Co1 Ga2 Sc1 (Pnma) / DFT (r2SCAN) / small-sphere absorption in water over the 400–700 nm range: 15 μm²/μm³ / small-sphere absorption in water over the 700–1350 nm range: 5.2 μm²/μm³
Br4 Cl2 K2 Np1 (C2/m) / r2SCAN+rVV10 / hole effective mass at 17° from the a* axis: 11 m_0 / hole eff. mass (b direction): 27 m_0 / hole mass 17° off the c-axis: 34 m_0
Al1 Hf1 N1 Y2 (P4/mmm) / DFT (r2SCAN) / Fermi-level DOS including spin-orbit effects: 0.68 per eV per atom / cohesive energy including spin-orbit coupling: 5.45 eV/atom
Ba3 Mn3 N5 (P-1) / DFT (r2SCAN) / elastic modulus c45: 4.5 GPa / elastic modulus c46: -6.6 GPa / elastic modulus c56: -0.4 GPa
Am1 Gd6 O12 (R-3) / DFT (r2SCAN) / electron occupation of the 5d subshell per gadolinium atom: 1.2 / normalized first moment of the occupied Gd 5d projected density of states about the VBM: -2.40 eV / electron occupation of the 4f subshell per gadolinium atom: 7.1 / normalized first moment of the occupied Gd 4f projected density of states about the VBM: -2.16 eV / electron occupation of the 6d subshell per americium atom: 1.5 / normalized first moment of the occupied Am 6d projected density of states about the VBM: -3.49 eV
Br5 Cl1 Hf1 Tl2 (I4mm) / r2SCAN+rVV10 shifted to the HSE06 gap / RI (long-wavelength limit): 2.10 / electronic contribution to the dielectric constant: 4.40 / RI at 589 nm: 2.18 / birefringence Δn at long wavelengths: 0.003 / birefringence (λ = 589 nm): 0.003 / ν_d: 19
O6 Sb1 Sn1 V1 (P42nm) / r2SCAN+U / zz component of the Sn electric-field-gradient tensor in its principal axis system: 5.82 ×10²¹ V/m² / Sn quadrupolar asymmetry parameter η_Q: 0.29 / zz component of the V electric-field-gradient tensor in its principal axis system: -9.05 ×10²¹ V/m² / V quadrupolar asymmetry parameter η_Q: 0.34 / V quadrupolar coupling constant C_Q (absolute value): 11.4 MHz / frequency of the uppermost V NQR line: 2.41 MHz
Cu1 P1 Zr1 (P-6m2) / DFT (r2SCAN) / Drude plasma energy ħΩ_p: 2.01 eV / rms electron group velocity at E_F: 4.63 ×10⁵ m/s / product of resistivity and mean free path: 60.9 ×10⁻¹⁶ Ω m² / min. plasma freq.: 1.99 eV / ħω_p (max): 2.03 eV / resistivity × MFP along the best axis: 59.6 ×10⁻¹⁶ Ω m²
Ba1 F4 H2 O2 Te1 (Pmn21) / DFT (r2SCAN) / conduction-band density-of-states effective mass: 7.7 m_0 / conduction-band effective DOS at 300 K: 5.3e+20 per cm³ / energy of the next conduction band above the lowest one: 0.00 eV / m_h: 19 m_0 / valence band DOS mass: 26 m_0 / valence-band effective DOS at 300 K: 3.3e+21 per cm³
Pt9 Ta1 Y2 (P4/mmm) / DFT (r2SCAN) / interband ε_2 at 0.5 eV: 10 / interband ε_2 at 0.75 eV: 9.8 / interband ε_2 at 1 eV: 17 / interband ε_2 at 1.25 eV: 27 / interband ε_2 at 1.5 eV: 25 / interband ε_2 at 2 eV: 32
Y2MgP (R-3m) / r2SCAN+rVV10 / mean Bader basin volume V_Bader of Y: 19.6 Å³ / mean Bader basin volume V_Bader of Mg: 39.6 Å³ / mean Bader basin volume V_Bader of P: 29.9 Å³
Ba1 Os2 Si2 (Fddd) / DFT (r2SCAN) / resistivity–mean free path product along the worst axis: 59.3 ×10⁻¹⁶ Ω m²
Am1 Fr1 O8 Se2 (P-1) / DFT (r2SCAN) / average QTAIM charge of Fr: 0.94 e / average QTAIM charge of Am: 2.27 e / average QTAIM charge of Se: 2.99 e / average QTAIM charge of O: -1.15 e
Cl2 F1 Tl1 V1 (P4/mmm) / r2SCAN+U / hole effective mass in the ab plane: 10 m_0 / hole effective mass along [001]: 8.3 m_0
Eu (Cmme) / DFT (r2SCAN) / electron occupation of the 5d subshell per europium atom: 1.3 / centroid of the occupied Eu 5d PDOS (E_F = 0): -0.99 eV / electron occupation of the 4f subshell per europium atom: 6.9 / centroid of the occupied Eu 4f PDOS (E_F = 0): -0.56 eV
C14H13N3 (P-1) / r2SCAN+rVV10 / mean atomic volume: 9.3 Å³ per atom
VMo2O6 (P42/mnm) / r2SCAN+U / mean Bader basin volume V_Bader of V: 7.2 Å³ / mean Bader basin volume V_Bader of Mo: 10.4 Å³ / mean Bader basin volume V_Bader of O: 11.8 Å³
La2AgZn4Al3 (P-4m2) / DFT (r2SCAN) / ε′(633 nm): -2.9 / ε_2 at 633 nm: 23
YFeAl (Amm2) / DFT (r2SCAN) / logarithmic derivative of the magnetic moment with respect to volume: 0.93 / inverse volume compressibility: 82.9 GPa
Sr3ZnCoO6 (P-1) / r2SCAN+U / conduction-band density-of-states effective mass: 7.4 m_0 / conduction-band effective DOS at 300 K: 5.1e+20 per cm³ / splitting between the lowest CB and the next like-spin CB: 0.00 eV / energy of the opposite-spin conduction band minimum above the CBM: 0.03 eV / m_h: 3.4 m_0 / valence band DOS mass: 4.8 m_0
Ni2 Sb1 Te1 (P-3m1) / r2SCAN+rVV10 / resistivity–mean free path product along the worst axis: 33.6 ×10⁻¹⁶ Ω m²
F2 O2 Se2 (C2) / r2SCAN+rVV10 / mean Bader basin volume V_Bader of Se: 17.1 Å³ / mean Bader basin volume V_Bader of O: 14.5 Å³ / mean Bader basin volume V_Bader of F: 15.2 Å³
Ca1 Ga6 La5 (Cmmm) / DFT (r2SCAN) / closest Ca–Ga contact distance: 3.18 Å / closest La–Ga contact distance: 3.19 Å
As4 Cs6 O28 U5 (P-1) / DFT (r2SCAN) / elastic modulus c45: 3.1 GPa / elastic modulus c46: 7.1 GPa / elastic modulus c56: -1.1 GPa
Pb3FeF9·H2O (P-1) / r2SCAN+U / bulk modulus B: 52 GPa
K1 Se4 Te1 Tl1 (Cm) / r2SCAN+rVV10 / hole mass 9° off the c-axis: 0.55 m_0 / hole eff. mass (b direction): 0.65 m_0 / hole effective mass at 9° from the a* axis: 1.3 m_0
Ge7 Ti4 Zn1 (I-4m2) / DFT (r2SCAN) / shortest Ge–Ge distance: 2.59 Å / closest Zn–Ge contact distance: 2.59 Å / closest Ti–Ge contact distance: 2.61 Å
Co5Ni4Ir (P1) / DFT (r2SCAN) / net magnetization: 1.30 μB/atom
CsKBiF6 (P-31c) / DFT (r2SCAN) / electron occupation of the 6p subshell per bismuth atom: 0.9 / normalized first moment of the occupied Bi 6p projected density of states about the VBM: -4.76 eV / electron occupation of the 2p subshell per fluorine atom: 5.6 / normalized first moment of the occupied F 2p projected density of states about the VBM: -3.23 eV
C20H10La2O18 (P-1) / hybrid DFT (HSE06) / theoretical electronic band gap: 3.82 eV
Ag3 C6 Co1 N6 (P-31m) / DFT (r2SCAN) / shear modulus: 10.0 GPa / Young's modulus of elasticity: 26.6 GPa / ν: 0.32 / ρ: 3.14 g/cm3 / inverse volume compressibility: 8.2 GPa / elastic anisotropy (universal index): 20 [measured: bulk modulus 6.5 GPa (295 K, high-pressure neutron powder diffraction)]
As2 Ba3 O6 (P-1) / DFT (r2SCAN) / hole effective mass m_h* at 11° to the [111] axis: 7.7 m_0 / hole effective mass m_h* at 9° to the [01−1] axis: 12 m_0 / m_h at 12° to [100]: 27 m_0